Simulation summary

hexagonal titanium diboride; PBEsol+DMFT; maximum long-time d-shell magnetic moment in the paramagnetic phase 0.041 μB; maximum short-time (τ = 0) d-shell moment 1.552 μB; mass enhancement m*/m 1.085
W3V in P4/mmm; r2SCAN+D3(BJ); basal-plane resistivity scaling figure of merit (ρ_0λ) 10.72 10⁻¹⁶ Ω m²; ρλ along the c-axis 10.11 10⁻¹⁶ Ω m²; energy per atom referenced to the Fm-3m structure 12.20 meV atom⁻¹
ThCdRb2Se4 in P2/m; PET-OMat-S (machine-learned potential) (remark: without LO-TO splitting); highest phonon wavenumber at q = 0 (without LO–TO splitting) 170 1/cm
gallium(III) oxide in R3m; DFT (PBEsol) (remark: without LO-TO splitting); highest phonon wavenumber at q = 0 (without LO–TO splitting) 692 1/cm [lab value: Ga2O3 (beta (monoclinic), C2/m): highest zone-centre phonon = 766.2 cm⁻¹ (single crystal, Raman spectroscopy)]
1T-hafnium disulphide in P-3m1, uniaxial strain ε = -1.5% along [11-20]; BEEF-vdW; average volume per atom 24 Å³ per atom
ZrAlSiN in P63mc; DFT (PBEsol); E_f -0.4 eV per atom
SrCa3Pb6Ga2 in R3m; MS-PBEl (remark: doubtful); DOS near E_F (about ±0.4 eV) 0.501 states/eV per atom
PTO in P21/m, biaxially strained by +1.5% in the (100) plane; DFT (PBEsol); lowest zone-center optical phonon frequency (negative if imaginary) 41.44 1/cm; mean electronic dielectric constant ε_∞ 5.365; n_avg (long-wavelength limit, mean over directions) 2.316 [lab value: unstrained PbTiO3 (P4mm): electronic permittivity = 7 (300 K), refractive index = 2.668 (ceramic, at 633 nm)]
Ruddlesden-Popper Sr3Fe2O6 in I4/mmm, +4.5% shear strain between [001] and [110]; WC (remark: not the ground state); magnetization M 0.8 μ_B/atom
Pt3BaP in P4mm; DFT (r2SCAN); ρλ along the c-axis 13.30 10⁻¹⁶ Ω m²
VTa2C2Si in I4mm; DFT (PBEsol) (remark: without LO-TO splitting); highest phonon wavenumber at q = 0 (without LO–TO splitting) 723 1/cm
RhIrCr2 in P4/mmm; MS-PBEl; average volume per atom 13 Å³ per atom
Nb2TaZrN4 in P4mm; PET-OMat-S (machine-learned potential); E_f -1.2 eV per atom
SnNa2GeBr6 in R3; DFT (r2SCAN) (remark: doubtful: this method may have relaxed the cell to another structure than the given one); lowest zone-center optical phonon frequency (negative if imaginary) 26.21 1/cm
GaRh2Li in Fm-3m; DFT (r2SCAN); E_f -0.6 eV per atom
B2 RuV in Pm-3m; DFT (LDA); average volume per atom 13 Å³ per atom [lab value: volume = 13.37 Å³/atom (diffraction)]
ZrHfAsP in R3m; DFT (PBEsol); DOS near E_F (about ±0.2 eV) 0.153 states/eV per atom; mean magnitude of the group velocity on the Fermi surface 3.633 10⁵ m/s; G_Hill 84.35 GPa; E_VRH 211.1 GPa; elastic constant C11 223.3 GPa; elastic constant C12 81.58 GPa
AlSc3N in P63/mmc; DFT (PBEsol) (remark: without LO-TO splitting); highest phonon wavenumber at q = 0 (without LO–TO splitting) 704 1/cm
BiSrRbBr6 in P312; PET-OMAD-S (machine-learned potential); K_0 10 GPa
NbTiSiC in P-6m2; hybrid DFT (HSE06); theoretical band gap 0.0 eV
Al4RhRu3 in Cmmm; SCAN (remark: doubtful: it includes the strain energy of another functional's geometry); E_f -1.0 eV per atom
Ga2In2AsSb3 in P3m1; DFT (r2SCAN); lowest zone-center optical phonon frequency (negative if imaginary) 29.55 1/cm
Al3P2Bi in P-4m2; DFT (PBEsol); E_f -0.3 eV per atom
VZrHf2N4 in P3m1; MACE-MPA-0 (machine-learned potential) (remark: without LO-TO splitting); highest phonon wavenumber at q = 0 (without LO–TO splitting) 584 1/cm